First-principles data

With GGA-PBEsol, we obtain for wurtzite CdS [P63mc] (+2.4% biaxial strain in the (0001) plane) (remark: doubtful) an average high-frequency dielectric constant of 6.348 and a direction-averaged n(0) of 2.519. As measured, unstrained CdS (P63mc) has an electronic permittivity of 5.27 (298 K) and a refractive index of 2.32.

Calculations on Na2CuVF6 [P21/c] with PBE+U yield a highest spin magnetic moment among all atomic sites of 1.900 μB.

Calculations on AlCd3Ni3As [Pmm2, no. 25] (pressurized to 5 GPa) with GGA-PBEsol yield an electronic DOS in a window of about ±0.2 eV centered on the Fermi energy of 0.358 states/eV per atom.

Calculations on ordered W0.5Mo0.5N [P3m1, no. 156] (applied [1-100]–[11-20] shear of +1.5%) with r²SCAN yield a mean nearest-neighbour distance of 2.154 Å, a shortest bond length from W to its first coordination sphere of 2.120 Å and a longest W bond length in the first coordination shell of 2.260 Å.

Calculations on GaYN2 [P3m1, no. 156] with GW (G₀W₀@PBEsol) yield a calculated band gap of 1.5 eV.

Calculations on chalcopyrite MgGeAs2 with WC yield a direction-averaged hole mass m_h (harmonic mean) of 0.110 m0, a Hill shear modulus of 23.74 GPa, an E_Hill of 62.22 GPa, a c11 of 82.04 GPa and a c12 of 41.28 GPa.

Calculations on HfTi3O8 [C2/m] (+3% biaxial strain in the (100) plane) with GGA-PBEsol yield a unit cell dimension a of 8.936 Å, a lattice parameter b of 6.226 Å, a length of lattice vector c of 4.806 Å, a ρ of 5.590 g cm⁻³, a mean nearest-neighbour distance of 1.986 Å and a shortest bond length from Hf to its first coordination sphere of 2.080 Å.

With GGA-PBE, we obtain for Mn2Hg2N [Cmmm, no. 65] a total magnetic moment per atom of 0.0 Bohr magnetons per atom.

Calculations on In3Sc2YN6 [P3m1, no. 156] with GGA-PBEsol yield a direction-averaged hole mass m_h (harmonic mean) of 0.430 m0.

With SCAN, we obtain for ordered Ta0.6Nb0.4C [C2/m, no. 12] (-2.4% equibiaxial strain in (001)) an electronic DOS in a window of about ±0.2 eV centered on the Fermi energy of 0.307 states/eV per atom.

With GGA-PBEsol, we obtain for GdNaSSe [R3m, no. 160] (+3% equibiaxial strain in (0001)) a unit cell dimension a of 4.176 Å, a length of lattice vector c of 19.69 Å, a ρ of 4.880 g cm⁻³, a mean nearest-neighbour distance of 2.863 Å, a shortest bond length from Na to its first coordination sphere of 2.993 Å and a longest Na bond length in the first coordination shell of 3.009 Å.

With PET-OMat-S (machine-learned potential), we obtain for BiFeTe3 [Pm-3m] (remark: without LO-TO splitting) a highest-frequency Γ mode without LO–TO splitting of 218 1/cm.

With GGA-PBEsol, we obtain for MgCo3Ni3Sn6 [Cmm2] (-0.8% biaxial strain in the (001) plane) a longest Ni bond length in the first coordination shell of 2.712 Å and a lattice strain Δd/d_0 of the (001) planes of 0.443 %.

Calculations on ScHgC2 [P4/nmm] with PW91 yield an average volume per atom of 17 Å³/atom.

With GGA-PBEsol, we obtain for PbSnGeSi [Pmm2, no. 25] (+3% equibiaxial strain in (001)) a unit cell dimension a of 4.473 Å, a lattice parameter b of 4.480 Å, a length of lattice vector c of 17.94 Å, a ρ of 5.911 g cm⁻³, a mean nearest-neighbour distance of 2.679 Å and a shortest bond length from Pb to its first coordination sphere of 2.698 Å.

With GGA-PBE, we obtain for ErK3I6 [Fm-3m, no. 225] an electronic DOS in a window of about ±0.2 eV centered on the Fermi energy of 0.853 states/eV per atom, a DOS spin polarization near E_F of -92.81 % and a highest spin magnetic moment among all atomic sites of 2.655 μB.

Calculations on SbB5P6 [Amm2, no. 38] with GGA-PBE yield an electronic DOS in a window of about ±0.4 eV centered on the Fermi energy of 0.292 states/eV per atom.

With GGA-PBE, we obtain for PdSi [P213] an average volume per atom of 15 Å³/atom. In experiments on PdSi (Pnma), the volume is 14.51 Å³/atom (diffraction).

Calculations on Pb2Ge2SSe7 [Cm, no. 8] with rev-vdW-DF2 yield a ρ of 6.397 g cm⁻³, a mean nearest-neighbour distance of 2.617 Å, a unit cell dimension a of 18.02 Å, a lattice parameter b of 3.766 Å, a length of lattice vector c of 9.027 Å and a β angle of the conventional unit cell of 104.1 °.

Calculations on Al3P2As [I-4m2, no. 119] (same cell size and shape as Ga3P2As) with MACE-MPA-0+D3(BJ) (machine-learned potential) yield a bulk elastic modulus of 96 GPa.

Calculations on Th2Si [I4/mcm, no. 140] with GGA-PBEsol yield an electronic DOS in a window of about ±0.2 eV centered on the Fermi energy of 0.737 states/eV per atom.

With optB88-vdW, we obtain for ZnSn3O4 [P4mm] an average volume per atom of 19 Å³/atom.

With SCAN, we obtain for SnGe3Si2N8 [Imm2, no. 44] a calculated band gap of 2.5 eV.

With GFN1-xTB (tight binding), we obtain for Ag4FCl3 [P4/mmm, no. 123] (+0.5% equibiaxial strain in (110)) an electron band mass of 0.92 m0.

With LDA, we obtain for W8Ti2ZrHf [P3m1, no. 156] (+2.4% biaxial (0001) strain at constant perpendicular cell length) an electronic DOS in a window of about ±0.4 eV centered on the Fermi energy of 0.625 states/eV per atom.

Calculations on LiFeSnO4 [Imma] with r²SCAN yield a total magnetic moment per atom of 0.0 Bohr magnetons per atom.

With HSEsol, we obtain for chalcopyrite ZnSnP2 [I-42d] a calculated lowest direct band-gap energy E_dir of 1.628 eV. In the lab, it shows a band gap of 1.45 eV (298 K).

Calculations on a two-dimensional (2D) nanosheet of MoSe2 (+0.5% in-plane biaxial strain) with revPBE yield an electron affinity χ of 4.1 eV.

With LDA, we obtain for NbSeTe [P-6m2, no. 187] an electronic DOS in a window of about ±0.2 eV centered on the Fermi energy of 1.070 states/eV per atom.

With PBE+D3(BJ), we obtain for PtSnNbS6 [Cm, no. 8] (-2.4% equibiaxial strain in (010)) a longest Nb bond length in the first coordination shell of 2.594 Å and a lattice strain Δd/d_0 of the (010) planes of 1.015 %.

Calculations on GeSiCSn [P3m1] (at 1 GPa) with rev-vdW-DF2 yield an electronic DOS in a window of about ±0.2 eV centered on the Fermi energy of 0.181 states/eV per atom.

With HSE06@PBE, we obtain for a two-dimensional (2D) nanosheet of ordered GeTe0.5Se0.5 a valence band maximum below the vacuum level of 4.5 eV.